Task: estimate the PBE+D4 result for Bi2Sb2Se3Te3 [R3m] (-1% biaxial strain in the (0001) plane) (remark: doubtful: the gap is so narrow that the bands may be inverted).
Answer: mh* (harmonic average over directions) 0.124 m_0

Q: What does SCAN give for trigonal HfSi₅C₆ [P3m1]?
A: The mh* (harmonic average over directions) is 0.739 m_0.

When GeS (Pnma) is measured, the hole mass is 1.59 m_e (orthorhombic layered, along b, 77 K, ARPES).
Q: What does rev-vdW-DF2 give for orthorhombic GeS [Pnma]?
A: The mh* (harmonic average over directions) is 0.448 m_0.

Q: What does GGA-PBE give for monoclinic ordered Cd₀.₂₅Mg₀.₇₅O [Cm]?
A: The mh* (harmonic average over directions) is 1.102 m_0.

Q: What does GGA-PBEsol give for orthorhombic ScCa₂TaO₆ [Pmm2] (remark: doubtful)?
A: The mh* (harmonic average over directions) is 1.516 m_0.

Task: estimate the GGA-PBEsol result for monoclinic BaCaTi₂O₆ [Pm] (at a pressure of 8 GPa).
Answer: mh* (harmonic average over directions) 1.136 m_0

Q: What does GGA-PBE give for trigonal Sr₃SiSe [P3m1] (remark: doubtful)?
A: The mh* (harmonic average over directions) is 0.553 m_0.

Q: What does GLLB-SC give for monoclinic HfTiS₂Se₂ [C2]?
A: The mh* (harmonic average over directions) is 1.085 m_0.